Benchmark for C7H12N2O3 (P-1)

Volume. Calculations give 8.27 Å³/atom with r2SCAN+rVV10. Measurements give 8.86 Å³/atom (173 K, diffraction).